First-principles data

cotunnite-type BaH<sub>2</sub>; vdW-DF3-opt2; mean atomic volume: 18.0 Å^3/atom [experiment: volume = 18.54 Å³/atom (diffraction)]